orthorhombic SnZrGe (Cmcm) / r2SCAN / mean atomic volume: 23 Å^3/atom
RbN (Immm) / r2SCAN+rVV10 / mean atomic volume: 25 Å^3/atom
orthorhombic Al3MnGe (Pmm2), spin polarisation off / r2SCAN / mean atomic volume: 15 Å^3/atom
Fe2O(PO4) (C2/c) / r2SCAN+U / mean atomic volume: 11 Å^3/atom; vs observed: volume = 11.10 Å³/atom (diffraction)
orthorhombic Co2WNb (Pbcm) / r2SCAN / mean atomic volume: 14 Å^3/atom
orthorhombic Y5B2 (Pmm2) / r2SCAN / mean atomic volume: 25 Å^3/atom
ZrV2O6 (P21/c) / r2SCAN+U+rVV10 / mean atomic volume: 10 Å^3/atom
monoclinic Ag2S3O6 (C2/c) / r2SCAN+rVV10 / mean atomic volume: 14 Å^3/atom
tetragonal Mg3La2N4 (I4/mmm) / r2SCAN / mean atomic volume: 18 Å^3/atom
cubic Re3Ge (Pm-3n) / r2SCAN / mean atomic volume: 15 Å^3/atom
Ti4O3N2 (C2/m) / r2SCAN / mean atomic volume: 10 Å^3/atom
monoclinic NbPdO4 (Pc) / r2SCAN / mean atomic volume: 12 Å^3/atom
hexagonal PdRu3 (P-6m2) / r2SCAN / mean atomic volume: 14 Å^3/atom
trigonal WAg4Te4 (P-3m1) / r2SCAN+rVV10 / mean atomic volume: 24 Å^3/atom
tetragonal LaF (P4/nmm) / r2SCAN / mean atomic volume: 25 Å^3/atom
orthorhombic VRu2O4F2 (Pnnm) / r2SCAN+U / mean atomic volume: 11 Å^3/atom
Sc3AsSe6 (C2/m) / r2SCAN+rVV10 / mean atomic volume: 24 Å^3/atom
tetragonal Ru2Li2Ge2B (I4/mmm) / r2SCAN / mean atomic volume: 16 Å^3/atom
monoclinic HfGaAuO3 (P21/c) / r2SCAN+rVV10 / mean atomic volume: 13 Å^3/atom
rhombohedral GaMn4V3 (R3) / r2SCAN / mean atomic volume: 14 Å^3/atom
orthorhombic ZrSc2S4 (Cmmm) / r2SCAN+rVV10 / mean atomic volume: 20 Å^3/atom
monoclinic Re2SrO7 (C2/c), spin polarisation off / r2SCAN / mean atomic volume: 12 Å^3/atom
LaCuO3 (Pm-3m) / r2SCAN+U / mean atomic volume: 11 Å^3/atom; vs observed: LaCuO3 (P4/mmm): volume = 11.59 Å³/atom (diffraction)
trigonal AlInO3 (P31c), spin polarisation off / r2SCAN+U / mean atomic volume: 11 Å^3/atom